Simulation summary

Within LDA, orthorhombic Ni2PbO3 (Cmmm) (remark: doubtful) is found to have a formation energy of -1.0 eV per atom.
Within PET-MAD-S 1.6 (machine-learned potential), alpha-zirconium monosilicide (-1.6% (001) biaxial strain) is found to have an atomic volume of 17 Å³ per atom. Measurements on unstrained ZrSi (Pnma) find a volume of 17.41 Å³/atom (diffraction).
Sr2TiNbO6 (P4/mmm) (+2.4% biaxial strain in the (110) plane) was studied in MACE-MPA-0 (machine-learned potential), where its strain-induced change in total energy equals 15.09 meV per atom and its avg. in-plane stress (+ = tension) equals 7.419 GPa.
Within PBE, tetragonal ordered Li0.5K0.5F (P4/mmm) (using the LiAgF2 cell parameters) is found to have a computed minimum vertical band gap of 6.130 eV.
rhombohedral Bi2Te3 (bismuth telluride) (R-3m) (+2% (0001) biaxial strain) was studied in HSE06@PBE, where its computed E_gap equals 0.4 eV. In the lab, unstrained Bi2Te3 (R-3m) shows a band gap of 0.15 eV (300 K).
Within PBE, rhombohedral AlGaO3 (R3c) (using the LuAlO3 cell parameters) is found to have a computed E_gap of 2.4 eV. Measurements on AlGaO3 (alloy, R-3c) find a band gap of 6.45 eV (film, XPS energy-loss onset).
Within EAM (force field), tetragonal CuCoFe2 (I4/mmm) is found to have an atomic volume of 12 Å³ per atom.
Within SevenNet-l3i5 (machine-learned potential), rhombohedral Hf2CO (R-3m) is found to have a bulk modulus K of 199 GPa.
Within r2SCAN, trigonal Ga3P2Sb (P3m1) (-3% (0001) biaxial strain) is found to have a computed minimum vertical band gap of 0.183 eV. In the lab, Ga3P2Sb (alloy, F-43m) shows a band gap of 1.65 eV (film).
Within PBEsol, trigonal Ga2Co6Mn3Ge (P-3m1) is found to have a formation energy of -0.3 eV per atom.
tetragonal InAg (P4/mmm) (+2.4% (001) biaxial strain) was studied in PBE, where its lowest q = 0 optical phonon frequency ν_opt (minus sign if imaginary) equals 80.46 cm⁻¹.
Within PBEsol, trigonal ordered Ga0.5Al0.5N (P3m1) (remark: without LO-TO splitting) is found to have a highest-frequency Γ mode without LO–TO splitting of 818 cm⁻¹.
Within PBEsol, tetragonal AlRuLa2O6 (P4/mmm) is found to have a DOS near EF (about ±0.2 eV) of 0.347 states/eV per atom and a DOS spin polarization near EF of -7.08 %.
Within PBE+D3(BJ), cubic WS3 (tungsten trisulfide) (Pm-3m) (remark: doubtful) is found to have a relative energy E_rel (reference: P4/nmm structure) of 47.08 meV per atom.
Within PBE, tetragonal TaBiYKO6 (P4mm) (using the KLaBiTaO6 cell parameters) is found to have a mean nearest-neighbor separation of 2.169 Å and an average distance from the Y site to its 12 nearest neighbors of 2.703 Å.
Within MACE-MPA-0 (machine-learned potential), MoFeAl6 (C2/m) (-2.4% biaxial strain in the (100) plane) is found to have a strain-induced change in total energy of 16.47 meV per atom and an avg. in-plane stress (+ = tension) of -8.312 GPa.